First-principles data

At the PBEsol level, zircon-type DyVO4 shows a V/N of 13.1 Å³ per atom. In experiments on it, the volume is 13.42 Å³/atom (diffraction). At the vdW-DF2 level, NaGe3P3 [Pmc21] shows a calculated bandgap energy of 1.03 eV. When it is measured, the optical gap is 2.06 eV (at an unstated temperature, by diffuse reflectance). According to r2SCAN+rVV10, cubic BaZrO3 [Pm-3m] (remark: the highest polar mode's) has a Γ-point TO mode frequency of 508 1/cm. According to revPBE+D3, zincochromite (ZnCr2O4) has a low-frequency dielectric constant of 11.1. At the B3LYP level, Nb2AlC MAX phase [P63/mmc] (remark: the same as without the splitting, since it is a metal in B3LYP) shows an ω_max(Γ) with LO-TO splitting of 626 1/cm. According to optB88-vdW, CdSiP2 [I-42d] has a shear modulus (isotropic average) of 39.0 GPa, an aggregate Young's modulus of 99.8 GPa, a Poisson's ratio of a randomly oriented polycrystal of 0.280, an elastic stiffness coefficient c11 of 116 GPa, an elastic stiffness coefficient c12 of 54.5 GPa and an elastic stiffness coefficient c13 of 60.5 GPa. According to revPBE, LaAu2Ge2 [I4/mmm] has an E_form of -0.60 eV per atom. According to PBE, Ba3Bi2TeO9 [P-3c1] has a lattice constant a of 6.262 Å and a lattice parameter c of 15.000 Å. When it is measured, a = 6.183, c = 14.864 Å (diffraction). According to r2SCAN+D4, with HSE06's ε∞, Mn4Nb2O9 [P-3c1] has a low-frequency dielectric constant of 18.6. Measurements on Mn4Nb2O9 (P-3c1) find a static permittivity of 16 (ordered corundum-type, ceramic, at microwave frequencies). At the RPBE level, CsCl-type CsBr [Pm-3m] shows an ω_max(Γ) with LO-TO splitting of 89.5 1/cm and a Γ-point LO phonon wavenumber of 89.5 1/cm. Experiment gives it a zone-centre LO phonon of 112 cm⁻¹ (infrared reflectivity oscillator fit). According to LDA, FeB-type MnB [Pnma] has a magnetic moment of 0.74 Bohr magnetons per atom. In the lab, it shows a saturation moment per atom of 0.93 μB (VSM). At the optB86b-vdW level, LiCaAlF6 [P-31c] shows an elastic stiffness coefficient c33 of 106 GPa, an elastic stiffness coefficient c44 of 51.7 GPa and an elastic stiffness coefficient c66 of 38.8 GPa. According to revTPSS, farringtonite (Mg3(PO4)2) has a V/N of 12.4 Å³ per atom. Measurements on it find a volume of 12.24 Å³/atom (296 K, diffraction). According to r2SCANh, defect stannite HgIn2Te4 has an ε∞ of 8.82. When it is measured, the electronic permittivity is 8.53 (defect stannite, single crystal, along c, 300 K, infrared reflectivity). At the vdW-DF2 level, NbPt3 [P21/m] shows a lattice constant a of 5.080 Å, a lattice constant b of 5.766 Å, a lattice parameter c of 9.681 Å and a lattice parameter β of 100.67 degrees. Experimentally, it has b = 5.537 Å (on the paper's own axes). At the BEEF-vdW level, Nb2C [Pnma] shows a lattice constant a of 10.971 Å, a lattice constant b of 3.099 Å and a lattice parameter c of 4.990 Å.